DFT results

Al3CuTi2W10 in Fmm2, No. 42, +3% (001) biaxial strain / r2SCAN / D(E) averaged from about 0.4 eV below to about 0.4 eV above E_F 0.742 states/eV per atom / strain energy per atom 40.39 meV per atom / average of the two in-plane principal stresses (tension taken as positive) 13.43 GPa
CuPtRhTi in Pmmm, No. 47, external pressure of 4.5 GPa / SG4 / cell volume per atom 13.3 Å³/atom
Ag2As2Ba in I4/mmm, No. 139, -0.8% [001] uniaxial strain / r2SCAN / cell volume per atom 23.5 Å³/atom; vs expt.: unstrained Ag2As2Ba (I4/mmm): volume 23.02 Å³/atom (295 K, diffraction)
SrSb4O6Br2 in I4/mmm, +1.5% biaxial strain in the (001) plane / SevenNet-l3i5+D3(BJ) (machine-learned potential) / cell volume per atom 17.9 Å³/atom
Ni4Au3In3 in P2/m / MACE-MPA-0 (machine-learned potential) / G_VRH 31.07 GPa / E_Hill 84.52 GPa / Poisson's ratio (Hill) 0.360 / polycrystalline longitudinal sound velocity 3.550 km s⁻¹ / polycrystalline shear wave velocity 1.661 km s⁻¹ / Debye temperature (elastic) 215.4 K
Au3Cu4Si in P4/mmm, No. 123 / rSCAN / D(E) averaged from about 0.2 eV below to about 0.2 eV above E_F 0.281 states/eV per atom
Gd2S3-type yttria, external pressure of 7.5 GPa / PBEsol / cell volume per atom 12.0 Å³/atom; vs expt.: Y2O3 (Ia-3) at ambient pressure: volume 14.91 Å³/atom (diffraction)
BaCaCu4O6 in P21/m, No. 11, with the lattice vectors of CaPbCu4O6 / SevenNet-l3i5 (machine-learned potential) / B_0 57 GPa
C6Cl2F4 in P21/c, No. 14 / rVV10 / computed minimum vertical band gap 3.409 eV
Ag2GeO4Pb in I222, No. 23 / SCAN0 / computed minimum vertical band gap 3.371 eV
NbSe2Te2Zr in C2/m, No. 12 / PBEsol+DMFT / largest paramagnetic-state d-shell local moment at long times 0.272 Bohr magnetons / largest instantaneous d-electron local moment 1.762 Bohr magnetons / quasiparticle mass enhancement factor m*/m_b 1.131
BOs6Si2 in P-62m, No. 189 / r2SCAN / E_f 0.06 eV atom⁻¹